Calculated properties

DFT (PBEsol) run on Pb4Sn2SeSTe4 in Cm finished: ρ_calc = 7.690 g/cm³, ⟨dNN⟩ = 3.064 angstrom, lattice parameter a = 22.91 angstrom, b-axis length = 4.415 angstrom, lattice constant c = 7.643 angstrom, β (conventional cell) = 109.5 °
DFT-LDA run on monoclinic ordered GaP0.5As0.5 in C2/m, no. 12 finished: theoretical minimum direct energy gap = 0.606 eV; vs experiment: GaP0.5As0.5 (alloy, F-43m): smallest direct gap = 2.04 eV (polycrystal, 1e+17 carriers per cm³, 300 K, electroreflectance)
DFT (PBEsol) run on m-zirconium(IV) oxide, -2.4% uniaxial strain along [010] finished: strain energy = 4.616 meV/atom, uniaxial stress (+ tensile, − compressive) = -5.028 GPa
r2SCAN meta-GGA run on cubic AlIrOsHf in F-43m, no. 216, on the lattice of TiOsIrAl finished: ⟨dNN⟩ = 2.633 angstrom, average Hf-site bond length (8 nearest neighbors) = 2.633 angstrom
DFT (PBEsol) run on tetragonal GaRu3Ti2 in P4/mmm, no. 123 finished: incompressibility = 233 GPa
DFT (PBEsol) run on rhombohedral lead(II) zirconate in R-3, no. 148 finished: ρ_calc = 7.043 g/cm³, ⟨dNN⟩ = 2.126 angstrom, lattice parameter a = 5.561 angstrom, lattice constant c = 18.30 angstrom, mean Zr–neighbor distance (6 nearest neighbors) = 2.098 angstrom; vs experiment: PbZrO3 (Pbam): density = 8.3 g/cm³
HSEsol run on hexagonal InAu5 in P-62m, no. 189 finished: near-Fermi-level density of states (DOS, window half-width ≈ 0.2 eV) = 0.257 states/eV per atom
WC run on rhombohedral Cu3K3P2 in R-3m, no. 166, at 4 GPa finished: cell volume per atom = 20 Å³/atom; vs experiment: Cu3K3P2 (R-3m) at ambient pressure: volume = 23.53 Å³/atom (diffraction)
HSE06 hybrid DFT run on tetragonal CuLaN in P4/nmm, no. 129 finished: theoretical VBM–CBM gap = 0.0 eV
DFT (PBEsol) run on orthorhombic Au2K2Se3S in Amm2, no. 38 finished: longitudinal sound speed in the polycrystalline material = 2.608 km s⁻¹, shear sound speed (polycrystalline) = 1.405 km s⁻¹, θD from elastic constants = 156.9 K
DFT-LDA run on NiSe in R-3m (remark: without LO-TO splitting) finished: top zone-centre optical mode = 268 cm^-1
HSEsol run on tetragonal In5AgLa in P4/mmm, no. 123 finished: near-Fermi-level density of states (DOS, window half-width ≈ 0.4 eV) = 0.340 states/eV per atom, Voigt–Reuss–Hill shear modulus = 25.71 GPa, Young's modulus (Voigt–Reuss–Hill average) = 67.61 GPa, elastic constant C11 = 105.0 GPa, elastic constant C12 = 25.55 GPa, elastic constant C13 = 45.94 GPa
PET-OMAD-S (machine-learned potential) run on orthorhombic HfSn2SiO8 in Cmm2, no. 35 finished: Voigt–Reuss–Hill shear modulus = 106.2 GPa, Young's modulus (Voigt–Reuss–Hill average) = 273.6 GPa, Hill-averaged Poisson ratio = 0.287, longitudinal sound speed in the polycrystalline material = 7.055 km s⁻¹, shear sound speed (polycrystalline) = 3.853 km s⁻¹, θD from elastic constants = 574.2 K
DFT (PBEsol) run on triclinic AlGa2InO6 in P1, no. 1 finished: shear sound speed (polycrystalline) = 3.505 km s⁻¹, θD from elastic constants = 535.0 K
HSE06 hybrid DFT run on orthorhombic AlAu2Y2 in Cmmm, no. 65 finished: lowest q = 0 optical phonon frequency ν_opt (minus sign if imaginary) = 74.66 cm^-1
r2SCAN meta-GGA run on trigonal Pb2AuNi in P-3m1, no. 164, -2.4% biaxial strain in the (10-10) plane finished: lattice constant c = 5.180 angstrom, ρ_calc = 12.97 g/cm³, ⟨dNN⟩ = 2.661 angstrom, d_min(Pb–first shell) = 2.733 angstrom, longest Pb bond length in the first coordination shell = 2.934 angstrom, out-of-plane strain normal to (10-10) = 3.057 %
HSE06 hybrid DFT run on monoclinic MoCaPb2O6 in C2/m, no. 12, on the lattice of Ba2CaMoO6 finished: theoretical VBM–CBM gap = 2.3 eV
PET-OMat-S (machine-learned potential) run on trigonal Zn2HgCd3S6 in P3m1, no. 156 finished: elastic constant C44 = 18.77 GPa, Hill-averaged Poisson ratio = 0.333, longitudinal sound speed in the polycrystalline material = 4.140 km s⁻¹, shear sound speed (polycrystalline) = 2.074 km s⁻¹, θD from elastic constants = 239.4 K
optPBE-vdW run on tetragonal ordered AlP0.5As0.5 in P-4m2, no. 115, -1.2% uniaxial strain along [001] finished: theoretical VBM–CBM gap = 1.4 eV
SCAN+rVV10 run on triclinic Ti2Sr2Ba2Se5S3 in P1, no. 1 (remark: doubtful: it includes the strain energy of another functional's geometry) finished: ΔH_mix relative to BaSrTiS4 (P21/m) and BaSrTiSe4 (P21/m) = 0.705 meV/atom
HSE06 hybrid DFT run on rhombohedral cobalt metal in R-3m, no. 166 (remark: doubtful: the run may have ended in a false, metastable or unconverged electronic or spin state) finished: net spin moment = 2.0 μB per atom; vs experiment: Co (P63/mmc): saturation moment per atom = 1.715 μB (extrapolated to 0 K)
PET-OMat-S (machine-learned potential) run on orthorhombic TiHfSi in Ima2, no. 46 finished: θD from elastic constants = 429.8 K
SevenNet-0 (machine-learned potential) run on monoclinic Si6CSn2Ge3 in C2, no. 5, +1.6% biaxial strain in the (001) plane, other dimensions held finished: lowest q = 0 optical phonon frequency ν_opt (minus sign if imaginary) = 70.76 cm^-1
PBEsol+U run on chalcopyrite copper aluminium disulphide in I-42d, no. 122 finished: theoretical VBM–CBM gap = 2.3 eV; vs experiment: band gap = 3.4 eV
DFT (PBEsol) run on La4S2TeSeH4 in C2/m, +0.8% biaxial strain in the (001) plane (remark: without LO-TO splitting) finished: top zone-centre optical mode = 1079 cm^-1
DFT (PBEsol) run on SrHg3Ga in I4mm (remark: without LO-TO splitting) finished: top zone-centre optical mode = 181 cm^-1
DD-r2SCANH run on cubic CdSiF6 in Fm-3m, no. 225 finished: theoretical VBM–CBM gap = 12.2 eV
PET-MAD-S 1.6 (machine-learned potential) run on tetragonal ordered Hg0.75Zn0.25Se in I-42m, no. 121 finished: Voigt–Reuss–Hill shear modulus = 16.75 GPa, Young's modulus (Voigt–Reuss–Hill average) = 45.21 GPa, elastic constant C11 = 62.90 GPa, elastic constant C12 = 43.72 GPa, elastic constant C13 = 43.76 GPa, elastic constant C33 = 62.41 GPa
r2SCAN meta-GGA run on tetragonal ordered Ca0.25Sr0.75S in P4/mmm, no. 123 finished: hole conductivity effective mass (directional harmonic mean) = 0.561 m_e
SevenNet-0 (machine-learned potential) run on tetragonal Al5Co4Ta in P4/mmm, no. 123 finished: incompressibility = 204 GPa
r2SCAN meta-GGA run on AlCu2Mn Heusler alloy finished: lowest q = 0 optical phonon frequency ν_opt (minus sign if imaginary) = 149.6 cm^-1
HISS run on tetragonal InAu2Ca in I4/mmm, no. 139 (remark: doubtful: the cells may differ in a second way, such as a distortion that only some of them made, so their differences needn't come from the stated change) finished: highest phonon frequency at q = 0 for the cell used in the calculation = 210.0 cm^-1